Q: What does GGA-PBEsol give for PW [P6₃/mmc] (started as wurtzite)?
A: The E_form is 0.26 eV/atom.

Task: estimate the r²SCAN result for Br₂I₄InK₂Sc [P1̄].
Answer: mean atomic volume 40.8 A^3/atom

Q: What does HSE give for Hf₂NSn [P6₃/mmc] (on the lattice of Hf2GeN)?
A: The N(E) within ~0.2 eV of EF is 0.293 states/eV per atom.

Task: estimate the r2SCAN+D3(BJ) result for PtSSnTe₃ [P3m1] (+1% uniaxial strain along [11-20], other dimensions held) (remark: without LO-TO splitting).
Answer: highest optical phonon frequency at Γ 248 cm-1

Q: What does MACE-MPA-0 (machine-learned potential) give for rutile SnO2 [P42/mnm] (-3% uniaxial strain along [001], other dimensions held) (remark: without LO-TO splitting)?
A: The highest optical phonon frequency at Γ is 740 cm-1.
As measured, unstrained SnO2 (rutile, P42/mnm) has a highest zone-centre phonon of 779.5 cm⁻¹ (powder, 80 K, Raman spectroscopy).

Q: What does HSE give for Au₂NiZn₃ [P4/mmm]?
A: The mean atomic volume is 14.6 A^3/atom.

Q: What does GGA-PBEsol give for Mn₃SiTa₂ [R3̄m]?
A: The bulk modulus B0 is 253 GPa.

Q: What does HSE give for BaZrAs2O8 [C2/m] (on the lattice of BaTiAs2O8)?
A: The average distance from each atom to its closest neighbor is 1.791 angstrom and the Zr-site bond length averaged over the 6 nearest neighbours is 2.061 angstrom.

Task: estimate the AM05 result for NiRh₅ [P4/mmm] (+2% uniaxial strain along [001], other dimensions held).
Answer: N(E) within ~0.2 eV of EF 1.514 states/eV per atom, strain energy Es 6.173 meV per atom and σ (uniaxial, tension positive) 7.617 GPa

Task: estimate the HSE result for AuGaLiY [F4̄3m].
Answer: theoretical E_gap 0.00 eV

Q: What does PET-OMat-S (machine-learned potential) give for Pt₂Ti [I4/mmm] (remark: doubtful: the cell is unstable against strain in DFT)?
A: The bulk modulus B0 is 202 GPa.

Task: estimate the PET-OMAD-S (machine-learned potential) result for NbS [P-6m2].
Answer: C44 117.1 GPa, Poisson's ratio (Voigt–Reuss–Hill average) 0.304, vL (polycrystal) 6.338 km/s, polycrystalline shear wave velocity 3.366 km/s and θD^el 452.2 K

Task: estimate the rSCAN result for Al₂CoCuNi [P3m1].
Answer: N(E) within ~0.2 eV of EF 0.543 states/eV per atom

Q: What does r²SCAN give for LiTiRhPb [F-43m]?
A: The mean atomic volume is 16.1 A^3/atom.

Q: What does HSE give for BaCu₂Sn [R3̄m]?
A: The E_form is -0.34 eV/atom.

Q: What does GW (G0W0@PBEsol) give for O₆SnTiZn₂ [R3]?
A: The theoretical E_gap is 4.30 eV.